DFT results

NbTaC (P3m1, No. 156) by r²SCAN => atomic volume 14.0 Å³/atom
MgGeO2 (R-3m, No. 166) by GGA-PBEsol => atomic volume 11.3 Å³/atom
fluorite-type Ga2Pt by PET-OMAD-S (machine-learned potential) => atomic volume 17.3 Å³/atom; vs observed: volume 17.21 Å³/atom (diffraction)
rocksalt titanium nitride by GGA-PBEsol => atomic volume 9.3 Å³/atom; vs observed: volume 9.51 Å³/atom (diffraction)
LiNbO3-type lithium osmate by GGA-PBE => atomic volume 9.9 Å³/atom
rhombohedral perovskite lanthanum aluminate by SCAN => atomic volume 10.8 Å³/atom; vs observed: volume 11.05 Å³/atom (diffraction)
beta-Sn (I41/amd), at 4.5 GPa by GGA-PBEsol => atomic volume 25.1 Å³/atom; vs observed: Sn (I41/amd) at ambient pressure: volume 27.06 Å³/atom (298 K, diffraction)
CaCuO2 (P4/mmm), +1% biaxial strain in the (100) plane by PBE+D3(BJ) => atomic volume 11.8 Å³/atom